First-principles data

La2SiO5 (C2/c) was studied in r²SCAN+SOC, where its electron band mass equals 0.79 m0. Within r2SCAN, Föppl-structure LiO (uniaxial [1-100] strain of -1.5%) is found to have an electron band mass of 0.92 m0. Within vdW-DF3-opt2, corundum-type Ga2O3 is found to have an electron band mass of 0.22 m0. Measurements on Ga2O3 (alpha (corundum, rhombohedral), R-3c) find an electron mass of 0.316 m_e (film, along c, infrared ellipsometry). TiSn3O8 (Immm, #71) was studied in PBEsol (remark: doubtful), where its electron band mass equals 0.36 m0. Within LDA, C7H8N4Te (P21, #4) is found to have an electron band mass of 4.65 m0. Within r²SCAN+D3(BJ), CH3Cl3Sn (Pnma) (+2.4% shear strain between [001] and [010]) is found to have an electron band mass of 0.74 m0. Within r2SCAN, 15R-SiC (R3m, #160) (uniaxial [1-100] strain of +1.6%) is found to have an electron band mass of 0.35 m0. Measurements on unstrained SiC (15R, R3m) find an electron mass of 1 m_e. Within PBEsol, In4Ga3P3As4 (R3m, #160) (at a pressure of 6 GPa) (remark: doubtful: the gap is so narrow that the bands may be inverted) is found to have an electron band mass of 0.05 m0. BaSrTl4O4 (P2/m, #10) was studied in HSE06, where its electron band mass equals 0.32 m0. KInBr3 (R-3, #148) was studied in r2SCAN, where its electron band mass equals 0.48 m0. Within rev-vdW-DF2, Mg2CdSn3O6 (Cm) (+2.25% shear strain between [100] and [010]) is found to have an electron band mass of 0.30 m0. C14H8Se2 (Pbca, #61) (at a pressure of 4 GPa) was studied in HISS, where its electron band mass equals 1.23 m0. WMoSSe3 (Pm, #6) (uniaxial [010] strain of -1.6%) was studied in r²SCAN+D3(BJ) (remark: doubtful), where its electron band mass equals 0.61 m0. Na2PtC6N6 (P-31m, #162) (biaxial ε∥ = +0.5%, (0001) plane) was studied in HSE06, where its electron band mass equals 3.40 m0. Cs3VO4 (Imm2, #44) (keeping the Cs3TaO4 lattice) was studied in LAK, where its electron band mass equals 0.64 m0. C6H8B2Te4 (P-1, #2) (at a pressure of 2 GPa) was studied in LDA, where its electron band mass equals 0.88 m0. CaAc2O4 (I4/mmm, #139) was studied in r2SCAN, where its electron band mass equals 0.52 m0. CaLiBi (P4/nmm, #129) was studied in r2SCAN (remark: doubtful), where its electron band mass equals 1.85 m0. Within LDA, C4H5N3Se (P-1) is found to have an electron band mass of 1.88 m0. Within GAM, Cs2SiH6 (Fm-3m, #225) (uniaxial [001] strain of +2%) is found to have an electron band mass of 0.45 m0. Within HLE17, ordered Al0.5In0.5S (R3m, #160) is found to have an electron band mass of 0.33 m0. SrMgBi4O8 (Cm, #8) was studied in r²SCAN+D3(BJ), where its electron band mass equals 0.63 m0. Within vdW-DF-C09, NaAlSiTe4 (I-4) is found to have an electron band mass of 2.00 m0. Within PBEsol, HgCoC4N4Se4 (I-4) (-1.6% biaxial strain in the (001) plane) (remark: doubtful: it relaxed to a cell whose proportions differ from the given one's by over 8%) is found to have an electron band mass of 2.37 m0.